DFT results

CoPt3 in Pm-3m, -1% biaxial strain in the (110) plane
functional: AM05
calculated E$_{gap}$: 0.00 eV

GaAl$_5$P$_5$As in P3m1
functional: HSE
calculated E$_{gap}$: 1.96 eV

Ag$_3$InP$_2$O$_8$ in C2/m, +3% (001) biaxial strain
functional: DSH
calculated E$_{gap}$: 4.22 eV

ordered Al$_{4.5}$In$_{1.5}$N in P-3m1, at the lattice parameters of Sc$_9$In$_3$N$_2$
functional: TM
calculated E$_{gap}$: 0.00 eV

TaVB$_4$ in Pmma
functional: r2SCAN+rVV10
calculated E$_{gap}$: 0.00 eV

Li$_2$ScMnSe$_4$ in P2/m
functional: GGA-PBEsol
calculated E$_{gap}$: 0.00 eV

ZrPd$_2$In in P4/mmm
functional: HSE
calculated E$_{gap}$: 0.00 eV
measured: ZrPd2In (Heusler, Fm-3m): band gap = 0 eV (a metal, no gap)

C$_6$H$_{12}$Se$_2$ in P-1, P = 1 GPa
functional: HSE06+D3
calculated E$_{gap}$: 2.69 eV

TlAsP$_2$S$_6$ in P2$_1$
functional: HSE
calculated E$_{gap}$: 2.48 eV

Sr2LiCuP2 in Pmm2
functional: HSE
calculated E$_{gap}$: 0.58 eV

BaTlO$_6$I in P312
functional: HSE
calculated E$_{gap}$: 3.37 eV

TiSnPtS6 in Cm
functional: HSE
calculated E$_{gap}$: 1.73 eV

CoPd$_2$PtTe$_6$ in R-3, P = 2 GPa
functional: GGA-PBEsol
calculated E$_{gap}$: 0.00 eV

ordered In$_{0.8}$Al$_{0.2}$P$_{0.2}$As$_{0.8}$ in Imm2
functional: PBE0
calculated E$_{gap}$: 1.42 eV

VNiSb in P63/mmc
functional: HSE
calculated E$_{gap}$: 0.00 eV

Ca$_3$MgMo$_4$O$_{16}$ in C2, strained +3% in shear between [001] and [010]
functional: rSCAN
calculated E$_{gap}$: 3.16 eV

Sc$_2$AsPO$_6$ in R3m
functional: DD-RSH-CAM
calculated E$_{gap}$: 6.29 eV

Pb3CdS4 in R-3m, on the lattice of Pb3CdSe4
functional: GW (G0W0 from r2SCAN)
calculated E$_{gap}$: 1.25 eV

Sb$_2$Al$_3$PAs$_4$ in Imm2
functional: TASK
calculated E$_{gap}$: 0.00 eV

Li$_2$CdGeS$_4$ in I-42m
functional: r²SCAN
calculated E$_{gap}$: 2.77 eV
measured: Li2CdGeS4 (Pmn21): band gap = 3.1 eV (powder, diffuse reflectance)

C$_{20}$H$_{10}$N$_2$ in P-1, P = 3 GPa
functional: DD-RSH-CAM
calculated E$_{gap}$: 1.73 eV

TaV$_5$Rh$_2$ in P-4m2, -2% (001) biaxial strain
functional: HSE
calculated E$_{gap}$: 0.00 eV

LaLiCdAs$_2$ in P3m1, (0001) in-plane biaxial strain of +1.5%, no out-of-plane cell relaxation
functional: HSE
calculated E$_{gap}$: 1.38 eV

Pd$_3$S in Cmcm, -2% (010) biaxial strain
functional: HSE
calculated E$_{gap}$: 0.00 eV

Ti in P6/mmm, +1% uniaxial strain along [0001]
functional: HSE12s
calculated E$_{gap}$: 0.00 eV
measured: unstrained Ti (hexagonal): band gap = 0 eV (a metal, no gap)

C12H14N4O6Zn in P-1
functional: HSE06+D3(BJ)
calculated E$_{gap}$: 4.00 eV

AgAlGeS$_4$ in C2
functional: GGA-PBEsol
calculated E$_{gap}$: 1.37 eV

MoO2 in R3m
functional: TASK
calculated E$_{gap}$: 0.79 eV

BaYCu$_2$Ga$_2$ in P-3m1, [1-100] axis strained uniaxially by -1.2%
functional: GGA-PBEsol
calculated E$_{gap}$: 0.00 eV

Mg$_3$HgZn$_3$O$_7$ in R3m
functional: GGA-PBEsol
remark: doubtful: the gap is so narrow that the bands may be crossed or inverted
calculated E$_{gap}$: 0.07 eV

FeZnTi$_2$O$_6$ in R3
functional: r²SCAN
calculated E$_{gap}$: 0.35 eV

wolframite-type NiMoO$_4$, -3% (001) biaxial strain
functional: r²SCAN
calculated E$_{gap}$: 0.94 eV
measured: unstrained NiMoO4 (P2/c): band gap = 1.7 eV (polycrystal, 295 K, optical reflectance edge)